Computed values

formula, space group, system, theory, remark, volume [Å³ per atom], measured
TiS₂ (titanium(IV) sulfide), "P3̄m1, No. 164", under uniaxial strain of -1.2% in the [11̄00] direction, DFT-LDA, -, 17, unstrained TiS2 (P-3m1): volume 18.96 Å³/atom (diffraction)
hexagonal cadmium(II) telluride, -, -, Stillinger-Weber (force field), -, 34, CdTe (F-43m): volume 34.01 Å³/atom (diffraction)
MoZrSe₄, "P6̄m2, No. 187", -, GFN1-xTB (tight binding), doubtful: it relaxed to a cell whose proportions differ from the given one's by over 8%, 22, -
Al₄As₃, "R3̄m, No. 166", -, GGA-PBE, -, 19, -
LiWO₃, "Pm3̄m, No. 221", -, MACE-MPA-0 (machine-learned potential), -, 12, -
Cd3Se4, C2/m, -, MACE-MPA-0 (machine-learned potential), -, 27, -
W4S5Se3, Pm, +1% biaxial strain in the (001) plane, GFN1-xTB (tight binding), doubtful: it relaxed to a cell whose proportions differ from the given one's by over 8%, 18, -
In₂Al₂N₃P, "Pmm2, No. 25", -, r2SCAN meta-GGA, -, 15, -
Sc2AlGaO6, Cm, -, DFT-LDA, -, 11, -
NbMoTiVSi₄, "Pmm2, No. 25", (010) in-plane biaxial strain of +1.2%, PET-MAD-S 1.6 (machine-learned potential), -, 15, -
CdI2-type tin(IV) selenide, -, -, PBE+D3(BJ), -, 26, volume 25.64 Å³/atom (diffraction)
Ta₄Ti₃C₇, "Cm, No. 8", (001) in-plane biaxial strain of -3%, SevenNet-0 (machine-learned potential), -, 10, -
BaPbNb₂O₆, "P4/mmm, No. 123", -, DFT-LDA, -, 13, -
Li4BaMgSi2, Pmm2, -, GGA-PBEsol, -, 20, -
α-BeCl2, Ibam, -, r2SCAN+rVV10, -, 21, volume 22.58 Å³/atom (diffraction)
DyCeFe₂Si₂, "P4mm, No. 99", (001) in-plane biaxial strain of -1%, GGA-PBEsol, -, 17, -
hcp niobium metal, -, -, r2SCAN meta-GGA, -, 19, Nb (Im-3m): volume 17.98 Å³/atom (diffraction)
BaSrTi2O6, R3m, +1% biaxial strain in the (0001) plane, GGA-PBEsol, -, 12, -
Cd₃Al₂SiO₈, "Cm, No. 8", -, GGA-PBE, -, 12, -
MgZnSi₂O₆, "R3, No. 146", -, GGA-PBE, -, 9, -
Bi₅Sb₃, "R3m, No. 160", under uniaxial strain of +1.6% in the [112̄0] direction, r2SCAN meta-GGA, -, 35, -
Pt₄GeSi₃, "Pmc2₁, No. 26", -, GGA-PBEsol, -, 15, -
CoFeNi2, P4mm, -, MACE-MPA-0 (machine-learned potential), -, 11, -
ScAl₃B₂N₆, "P3m1, No. 156", -, rev-vdW-DF2, -, 10, -
ZrTi3O8, C222, +1.5% uniaxial strain along [010], MACE-MPA-0 (machine-learned potential), -, 13, -
corundum-type rhodium sesquioxide, -, (101̄0) in-plane biaxial strain of +0.75%, GGA-PBE, -, 11, -
YReRu₂Si₂, "Cmmm, No. 65", under uniaxial strain of -2% in the [100] direction, GGA-PBE, -, 16, -
LaSH, "P4/nmm, No. 129", -, GGA-PBE, -, 18, -
Hf₂WSiC₄, "P3m1, No. 156", at 4 GPa, r2SCAN meta-GGA, -, 13, -
thortveitite-type YDS, -, -, PET-OMAD-S (machine-learned potential), -, 13, "volume 12.92 Å³/atom (280 K, diffraction)"
TaO₂F (tantalum dioxide fluoride), "P4₂/mmc, No. 131", (001) in-plane biaxial strain of -1.5%, PET-OMat-S (machine-learned potential), -, 15, -
Ru₂FeNiSi₈, "R3m, No. 160", -, r2SCAN meta-GGA, -, 14, -